Computed values

Compound & Symmetry & System & Functional & Remark & Result & observed \\
\hline
ScTaSbP & P-6m2 & +1.2% strain applied along the [1-100] axis & DFT (PBEsol) & - & density of electronic states g(E) within roughly 0.2 eV on either side of the Fermi level 0.396 states/eV per atom; strain-induced change in total energy 0.824 meV atom⁻¹; uniaxial stress σ (positive in tension) 1.177 GPa & - \\
aluminum nitride (AlN) & - & - & PBE+D3(BJ) & doubtful: it includes the strain energy of another functional's geometry & heat of formation -1.48 eV per atom & formation enthalpy -318 kJ/mol (298 K, Kubaschewski thermochemical tables) \\
Al6PAs3Sb2 & Cm & - & DFT (LDA) & doubtful & orientationally averaged effective hole mass (harmonic average) 0.354 m₀ & - \\
HfSiO4 & F-43m & - & DFT (PBE) & - & lowest Γ-point phonon frequency excluding acoustic modes (imaginary reported as negative) 52.19 cm⁻¹; average ε_∞ 2.233; n_∞ (orientational average) 1.494; refractive index difference n_e − n_o 0.000 & HfSiO4 (phase not stated): electronic permittivity 3.8 \\
In6SbBi & P-6m2 & - & DFT (r2SCAN) & doubtful: it includes the strain energy of another functional's geometry & heat of formation 0.15 eV per atom & - \\
vanadium copper germanide (VCu2Ge) & P4/mmm & - & DFT (LDA) & - & computed VBM–CBM gap 0.00 eV & - \\
zirconium tin nitride (ZrSn2N4) & Pm & - & DFT (PBE) & - & conduction-band effective mass 0.22 m₀ & - \\
scandium titanium nitride (ScTiN2) & Pmmn & lattice parameters set to ScInN2 values & LDA (VWN) & - & density of electronic states g(E) within roughly 0.2 eV on either side of the Fermi level 0.400 states/eV per atom & - \\
alpha-Ti & P63/mmc & +0.5% uniaxial strain along [1-100] & DFT (PBE) & - & average strain perpendicular to the loading direction -0.160 % & - \\
natisite-type Li2TiGeO5 & - & at 5 GPa & DFT (PBEsol) & - & computed VBM–CBM gap 3.66 eV & - \\
lithium manganese iron oxide (LiMn3Fe2O8) & R3m & at 1.5 GPa & DFT (PBEsol) & - & unit-cell parameter a 5.710 Å; cell length c 13.93 Å; ρ 5.212 g/cc; mean nearest-neighbor separation 1.904 Å; minimum distance from O to its nearest neighbors 1.892 Å; maximum first-shell O–neighbour separation r_max 1.949 Å & - \\
hafnium niobium molybdenum nitride (Hf3Nb2Mo3N8) & Pm & - & PET-OMat-S (machine-learned potential) & - & G_VRH 146.4 GPa; Hill Young's modulus E_H 371.2 GPa; ν_VRH 0.268; polycrystalline longitudinal sound velocity 6.646 km/s; polycrystalline shear wave velocity 3.741 km/s; Debye temperature (elastic) 555.1 K & - \\